## orthorhombic strontium dihydride
PBE0 results
formation energy: -0.62 eV/atom
experimental value: formation enthalpy = -43 kcal/mol (298 K)

## monoclinic lanthanum(III) phosphate
PET-OMat (a learned potential that was trained on PBE), at its own relaxed structure and not DFT's results
atomic volume: 13.1 Å3/atom
experimental value: volume = 12.74 Å³/atom (diffraction)

## FeAl (iron monoaluminide) (Pm-3m)
rev-vdW-DF2 results
formation energy: -0.34 eV/atom
experimental value: formation enthalpy = -0.26 eV/atom (thermochemical measurement)

## MgS (F-43m)
PBEsol results
atomic volume: 22.6 Å3/atom
experimental value: MgS (Fm-3m): volume = 17.61 Å³/atom (diffraction)